Computed values

Task: estimate the derived from AMSET without the carriers' screening of phonons (r²SCAN's bands fitted to HSE06's, with spin-orbit coupling), and from the phonons' Boltzmann equation (r²SCAN+rVV10) result for ordered Mg$_{0.25}$Zn$_{0.75}$Se in I$\bar{4}$2m.
Answer: ZT_max (p-type, T = 600 K, κ$_{ph}$ scaled from 300 K) 0.092

Q: What does r²SCAN+rVV10 give for Cs$_6$ScS$_4$ in P6$_3$mc?
A: The bulk modulus K is 17 GPa.

Q: What does Boltzmann equation in r²SCAN give for ZnAlPSe in R3m?
A: The relative coherence contribution to the lattice thermal conductivity at 300 K (BTE, r2SCAN) is 0.00 %, the κ$_L$ anisotropy (max/min) at 300 K from the r²SCAN phonon BTE is 1.34, the 300 K lattice thermal conductivity (LTC) in the lowest-κ direction from r2SCAN Boltzmann transport calculations is 20.03 W/(m K), the average relative linewidth ⟨Γ/ω⟩ at 300 K from the r2SCAN phonon Boltzmann equation is 0.80 % and the average lattice thermal conductivity at 300 K (r2SCAN) is 24.6 W/(m K).

Q: What does r2SCAN meta-GGA give for Zr4RhAg in P4/mmm?
A: The mean atomic volume is 20.4 Å^3/atom.

Task: estimate the r2SCAN meta-GGA result for Fe4AlGe in C2/m.
Answer: mean atomic volume 12.4 Å^3/atom

Task: estimate the G₀W₀@r²SCAN (with r²SCAN's spin-orbit coupling added) result for antimony telluride iodide in C2/m.
Answer: calculated E$_g$^dir (G0W0+SOC) 1.61 eV and calculated energy difference between the lowest direct and fundamental quasiparticle gaps (G₀W₀ including spin–orbit coupling) 0.32 eV

Q: What does r2SCAN meta-GGA give for ThFe2Ge2 in I4/mmm?
A: The E$_f$ is -0.43 eV atom⁻¹.

Q: What does r2SCAN meta-GGA give for Mg6CdZnO8 in P4/mmm?
A: The E$_f$ is -2.51 eV atom⁻¹.

Q: What does r2SCAN meta-GGA give for the (001) TiTa$_2$O$_6$ surface in P$\bar{1}$?
A: The surface energy γ is 1.29 J/m^2.

Task: estimate the r2SCAN meta-GGA result for Cu2Fe3S10 in P1 (remark: the magnetic order is undecided).
Answer: magnetic moment 0.07 μB/atom

Q: What does r2SCAN meta-GGA give for In2Ge2O7 in Fd-3m?
A: The calculated band gap is 2.03 eV.
Measurements on In2Ge2O7 (C2/m) find a band gap of 4.43 eV.

Task: estimate the r²SCANh result for GaAl$_2$Sb$_3$ in Cc.
Answer: magnetic moment 0.00 μB/atom

Task: estimate the r²SCANh result for trisodium antimonate in P2/c.
Answer: electronic dielectric constant 2.90, lowest zone-centre optical mode frequency 87 1/cm and maximum phonon frequency ω$_{max}$ at Γ (with NAC) 699 1/cm

Q: What does Boltzmann equation in r²SCAN+rVV10 give for LiMn3Br8 in R-3m (remark: without scattering by electrons or spins; metallic, and in good metals electrons carry most of the heat; the lattice part leaves out scattering by electrons, so may be too high)?
A: The κ$_L$ anisotropy (max/min) at 300 K from the r²SCAN phonon BTE is 3.35, the 300 K lattice thermal conductivity (LTC) in the lowest-κ direction from r2SCAN Boltzmann transport calculations is 0.48 W/(m K) and the r2SCAN BTE lattice thermal conductivity at 300 K, averaged over x, y and z is 1.24 W/(m K).

Task: estimate the HSE06 with spin-orbit coupling where it matters, at 300 K result for AgIn$_2$PSe$_2$ in I$\bar{4}$m2.
Answer: conduction-band DOS effective mass from HSE06 0.09 m0

Q: What does r²SCAN+U give for NiGaCrO$_4$ in P4$_1$22?
A: The magnetic moment is 0.00 μB/atom.

Q: What does r2SCAN meta-GGA give for Hf$_2$ZrSi$_2$ in Cmmm?
A: The rigidity modulus is 103 GPa and the Young modulus is 249 GPa.

Task: estimate the phonons alone in r²SCAN, at 300 K result for ZnSc6S4 in Cmcm.
Answer: r2SCAN electron mean free path at 300 K, including any spin-orbit correction 3.2 nm and phonon-limited electrical resistivity at 300 K 78.95 micro-ohm cm

Task: estimate the r2SCAN meta-GGA result for the (314) Hf$_4$MoIr$_3$ surface in I4/mmm.
Answer: surface energy γ 2.45 J/m^2

Task: estimate the an optimally tuned hybrid (PBE-based) result for chalcopyrite CuInS2 in I-42d.
Answer: tuned short-range Fock exchange fraction α 25.0 % and spread of the Wannier function used for tuning 3.80 Å²

Task: estimate the r²SCAN, from the Fermi surface result for Sr2N in R-3m.
Answer: average Drude plasma frequency 2.61 eV

Q: What does r2SCAN meta-GGA give for the (110) ordered Cu$_2$Cd$_{0.5}$Zn$_{0.5}$SnS$_4$ surface in P$\bar{4}$2m (remark: may be polar)?
A: The surface energy γ is 0.50 J/m^2.

Task: estimate the Boltzmann equation in r²SCAN+U result for MgFeTi(PO$_4$)$_3$ in R3c.
Answer: κ$_C$/(κ$_P$ + κ$_C$) at T = 300 K (r2SCAN+U phonon BTE) 21.82 % and mean relative phonon linewidth at 300 K (BTE, r2SCAN+U) 2.61 %

Task: estimate the r²SCAN+D4 result for ZrSe$_5$ in Cmcm.
Answer: mean atomic volume 26.7 Å^3/atom

Task: estimate the phonons alone in PBEsol, at 300 K result for beta-Nb2N in P-31m.
Answer: electron mean free path at 300 K 5.9 nm

Q: What does DFT (PBEsol) give for ordered Hg$_{0.8}$Zn$_{0.2}$Se in R3m (carriers: holes, per-atom: 0.1)?
A: The superconducting transition temperature at a doping of 0.1 holes per atom is 0.0 K, the superconducting critical temperature T$_c$ at a hole doping of 0.1 per atom (anisotropic theory) is 0.0 K, the electron-phonon coupling strength at a hole concentration of 0.1 per atom is 0.22 and the ω$_{log}$ at 0.1 holes/atom is 5.4 meV.

Q: What does r²SCANh give for Li$_2$ThTe$_3$ in C2/m?
A: The E$_f$ is -1.37 eV atom⁻¹.

Task: estimate the r²SCAN, intrinsic part, bands filled at 300 K result for NbPd$_6$In in P4/mmm.
Answer: spin Hall conductivity (r2SCAN) 185 ħ/e S/cm

Q: What does r2SCAN meta-GGA give for ordered Mg$_{0.125}$Zn$_{0.875}$Se in F$\bar{4}$3m?
A: The bulk modulus K is 63 GPa.

Q: What does HSEsol give for sodium monoxide in Fm$\bar{3}$m?
A: The mean atomic volume is 13.6 Å^3/atom.
Experiment gives it a volume of 14.25 Å³/atom (diffraction).

Q: What does r2SCAN meta-GGA give for Ba$_3$ZrF$_{10}$ in Cmcm?
A: The calculated band gap is 6.71 eV.

Q: What does r2SCAN meta-GGA give for Y2CuAu in P21/m?
A: The calculated band gap is 0.00 eV.